HSE06 predicts that Rb2Ge2O5 (R32) has a calculated VBM–CBM gap of 5.0 eV.

r2SCAN+rVV10 gives ThAsSe (#139) a calculated VBM–CBM gap of 0.0 eV. As measured, ThAsSe (P4/nmm) has a band gap of 0 eV (metallic, no gap).

DD-RSH-CAM with spin-orbit coupling gives SnIBr (Imma) a calculated VBM–CBM gap of 1.5 eV.

r2SCAN+rVV10 predicts that NbSe2S2 (P-1) has a calculated VBM–CBM gap of 0.3 eV.

HSE06 predicts that K3H5P4O14 (C2/c) has a calculated VBM–CBM gap of 7.3 eV.

GW (G₀W₀@r2SCAN) gives Li₁₀Zn₄O₉ (#137) a calculated VBM–CBM gap of 5.1 eV.

r2SCAN+rVV10 gives K₂LiAlH₃F₃ (#166) a calculated VBM–CBM gap of 4.0 eV.

HSE06 gives WSe₂ (tungsten diselenide) (#187) a calculated VBM–CBM gap of 1.9 eV. When WSe2 (P-6m2) is measured, the optical gap is 1.74 eV (film, 1 layer, 0 K, photoluminescence of the neutral exciton).

r2SCAN+rVV10 predicts that Na₃PO₂S₂ (sodium dithiophosphate) (#8) has a calculated VBM–CBM gap of 3.7 eV.

r²SCAN predicts that NdNbO₄ (neodymium niobate) (#14) (remark: 4f levels left out) has a calculated VBM–CBM gap of 3.7 eV.

G0W0 with spin-orbit coupling predicts that chalcopyrite cadmium silicon phosphide has a calculated VBM–CBM gap of 2.1 eV. As measured, it has a band gap of 2.2 eV (chalcopyrite, 0 K).

HSE06 gives MgAl₂S₄ (magnesium thioaluminate) (#166) a calculated VBM–CBM gap of 3.0 eV. In the lab, MgAl2S4 (Pnma) shows a band gap of 4.14 eV (single crystal, 300 K, optical energy gap).

HSE06 gives Be₂SiS₄ (#82) a calculated VBM–CBM gap of 3.5 eV.

r²SCAN predicts that ScRh3B (Pm-3m) has a calculated VBM–CBM gap of 0.0 eV.

HSE06 gives PbBiO₂I (lead bismuth oxyiodide) (#107) a calculated VBM–CBM gap of 2.6 eV. When PbBiO2I (alloy, I4/mmm) is measured, the band gap is 2.2 eV (absorption edge in diffuse reflectance at ambient pressure).

r²SCAN gives PbV₂O₆ (lead metavanadate) (#162) a calculated VBM–CBM gap of 0.4 eV. Measurements on PbV2O6 (Pnma) find a band gap of 2.6 eV.

HSE06 gives TlYSe2 (R3m) a calculated VBM–CBM gap of 1.6 eV.

HSE06 gives Tl2PdS2 (Pbam) a calculated VBM–CBM gap of 0.6 eV.

HSE06 gives BiS₂ (bismuth disulfide) (#12) a calculated VBM–CBM gap of 1.7 eV. In the lab, BiS2 (C2/m) shows a band gap of 1.1 eV (monoclinic high-pressure phase, powder, UV-Vis-NIR spectroscopy).

HSE06 predicts that Zn2GeO4 (Pbam) has a calculated VBM–CBM gap of 3.5 eV. In experiments on Zn2GeO4 (R-3), the band gap is 4.68 eV.

HSE06 predicts that Pb₂SnIF₅ (#8) has a calculated VBM–CBM gap of 3.5 eV.

HSE06 predicts that cubic perovskite potassium magnesium hydride has a calculated VBM–CBM gap of 3.6 eV.

PBEsol predicts that SrRh2GeSi (I4mm) has a calculated VBM–CBM gap of 0.0 eV.

HSE06 predicts that rhombohedral perovskite mercury titanate (#161) has a calculated VBM–CBM gap of 2.8 eV.

HSE06 gives In₄S₅ (#6) a calculated VBM–CBM gap of 2.4 eV. In experiments on In4S5 (phase not stated), the band gap is 0.9 eV (single crystal, 293 K, p-type, from half-maximum of long-wavelength photoresponse edge, photoconductivity spectral edge).

HSE06 gives h-boron nitride a calculated VBM–CBM gap of 5.5 eV. In the lab, BN (P63/mmc) shows a band gap of 6.4 eV (hexagonal, approximate).

HSE06 gives Zn₂TaN₃ (#36) a calculated VBM–CBM gap of 3.5 eV. Experimentally, Zn2TaN3 (alloy, P63mc) has a band gap of 2.4 eV (film, UV-Vis absorption).

HSE06 predicts that Sr₂CaUO₆ (#14) has a calculated VBM–CBM gap of 4.1 eV.

r²SCAN gives ZnAu₂O₄ (#88) a calculated VBM–CBM gap of 1.7 eV.

HSE06 predicts that CoSbTe (P21/c) has a calculated VBM–CBM gap of 0.0 eV.

HSE06 predicts that half-Heusler HfIrAs has a calculated VBM–CBM gap of 0.2 eV.

GW (G₀W₀@r2SCAN) predicts that Li2BaSnS4 (I-42m) (start: r²SCAN) has a calculated VBM–CBM gap of 4.3 eV. Experiment gives Li2BaSnS4 (I-42m) a band gap of 3.07 eV (powder).